Calculated properties

At the GGA-PBEsol level, InLi3K2S4 (P4222) shows a density of 2.61 g/cm³. According to HSE06, with the vacuum from r2SCAN+rVV10, NbIO6(0001) (P312) has an ionisation energy by HSE06 of 10.87 eV and an electron affinity by HSE06 at the most stable face of 7.82 eV. According to r2SCAN+rVV10, Hg3Te2Cl2 (I213) has a net magnetic moment of 0.00 μB/atom. According to GGA-PBEsol, Ta2O5 (I41/amd) has a volume of 13.8 Å³/atom. When Ta2O5 (Pmmm) is measured, the volume is 12.73 Å³/atom (diffraction). According to r²SCAN, Ir2RbSb2 (I4/mmm) has a volume of 26.6 Å³/atom. At the HSE (33% exact exchange) defect energies in mass action level, SnS doped to 10^18.2 cm⁻³ with sodium and grown at 275 °C with the anion chemical potential a fraction 1 of the way from the anion-poor to the anion-rich limit shows a log10 of the holes per cm³ of 18.24, a log10 of the solubility per cm³ of 18.88 and a supersaturation of -0.145 eV. According to HSE, Sr2SiSe4 (P21/m) has a calculated band gap of 3.11 eV. At the r²SCAN level, HfSc2 (P-6m2) shows a net magnetic moment of 0.00 μB/atom. At the DFT code (LDA) level, Pd on 2-plane MgS on InP(110) shows an electron barrier of 1.16 eV, a log10 of the density of mid-gap states of 13.48 per eV and cm², a work of separation of 1.38 J/m² and a pinning slope S of 0.44. According to r²SCAN, NiDy2Si2 (Immm) has a formation energy of -0.81 eV/atom. At the r²SCAN level, ZnRbP3O9 (R32) shows a volume of 16.0 Å³/atom. According to r²SCAN, Ga2U (P6/mmm) has a largest atomic moment of 2.56 μB, a magnetisation of 0.00 T, a size of the spin polarisation at Fermi level of 0.0 % and a lead of parallel spins over the best other order of -93 meV per magnetic atom. In experiments on it, the ordered moment is 3 μB (for U, neutron diffraction) and the saturation moment per atom is 0.9033 μB (4.2 K, spontaneous magnetization). At the r2SCAN+rVV10 level, WTe2 (Pmn21) shows an exfoliation energy of 20.8 meV/Å². At the r2SCAN+D4 level, GeS (P1) shows a net magnetic moment of 0.00 μB/atom. According to r2SCAN+rVV10, averaged at 300 K, InLiGeO4 (P4122) has a mean hole mass of 4.48 mₑ. According to r²SCAN, Lu2SrO4 (Pnma) has a density of 8.56 g/cm³, an energy above competing phases of -26 meV/atom and a cohesive energy of 6.75 eV/atom. According to r2SCAN+rVV10, TaP (I41md) has a volume of 15.6 Å³/atom. According to r2SCAN+rVV10, cubic PbCsBr3 has a density of 4.72 g/cm³, an energy above competing phases of 34 meV/atom and a cohesive energy of 3.11 eV/atom. In the lab, PbCsBr3 (orthorhombic, Pnma) shows a density of 4.87 g/cm³ (300 K). According to r²SCAN, BiIn2Ni2 (P-3m1) has a density of 8.96 g/cm³, an energy above competing phases of 63 meV/atom, a cohesive energy of 3.39 eV/atom and a states at Fermi level of 0.36 per eV per atom. According to GGA-PBE, SnLa(0 1 0) (Cmcm) has a work function of 2.46 eV. At the r²SCAN level, CaSr2TeO6 (C2/m) shows a density of 5.22 g/cm³, an energy above competing phases of 6 meV/atom and a cohesive energy of 5.11 eV/atom. At the VASP (LAK) level, AlInP2 on Ga3InAs4 at +0.25% strain, cation first, with Si–Si pairs (remark: positive if it keeps its carrier in the second material) shows a valence band offset of 1.07 eV and a conduction band offset of 0.112 eV. At the r2SCAN+rVV10 level, Zn4PbCl12(0001) (P312) shows a semilocal ionisation energy of 8.23 eV and a semilocal electron affinity of 6.36 eV. According to VASP (PBEsol with hybrid band edges), GaAs grown in a hydrogen ambient (10^−1 bar, 650 °C, anion share 0.4) with Zn at a doping level of 10^17 cm⁻³ and given a post-growth anneal at 550 °C (remark: in holes, at the solubility limit) has a log10 of the doping limit per cm³ of 19.41.